Simulation summary

ZrTaSi2 (Pmmm)
functional: PET-OMAD-S (machine-learned potential)
bulk modulus B_0: 154 GPa

ZnO (F-43m)
functional: GGA-PBE
bulk modulus B_0: 127 GPa
expt.: ZnO (wurtzite, P63mc): bulk modulus = 142.4 GPa

ordered Ge0.5Si0.5 (Fm-3m)
functional: GGA-PBEsol
bulk modulus B_0: 92 GPa

CsCl-type CoFe
functional: GGA-PBEsol
bulk modulus B_0: 218 GPa
expt.: bulk modulus = 188 GPa (300 K)

ordered LaSb0.25As0.75 (Pm-3m)
functional: PET-MAD-S 1.6 (machine-learned potential)
bulk modulus B_0: 57 GPa

BeMg3O4 (I-42m)
functional: PET-OMat-S (machine-learned potential)
bulk modulus B_0: 131 GPa

Se (Pm-3m)
functional: GGA-PBEsol
bulk modulus B_0: 83 GPa
expt.: Se (hexagonal, P3121): bulk modulus = 9.1 GPa (298 K)

Ga2AlSb3 (I-4m2)
functional: r²SCAN
bulk modulus B_0: 54 GPa

KNi2Hg9 (P6/mmm)
functional: MACE-MPA-0 (machine-learned potential)
bulk modulus B_0: 28 GPa

KMgYN2 (P-4m2)
functional: TPSS
bulk modulus B_0: 38 GPa

HfNb2CN2 (I4mm)
functional: MACE-MPA-0 (machine-learned potential)
bulk modulus B_0: 297 GPa

1T-VCl2
functional: rVV10
remark: not the ground state
bulk modulus B_0: 30 GPa
expt.: bulk modulus = 22.5 GPa

IrAl3 (Pm-3m)
functional: PET-OMAD-S (machine-learned potential)
bulk modulus B_0: 195 GPa

SnHfO4 (Cmmm)
functional: MACE-MPA-0 (machine-learned potential)
bulk modulus B_0: 187 GPa

ordered Cd0.5Hg0.5Se (P3m1)
functional: Stillinger-Weber (force field)
bulk modulus B_0: 53 GPa

Au
functional: WC
bulk modulus B_0: 173 GPa
expt.: bulk modulus = 171 GPa (isothermal)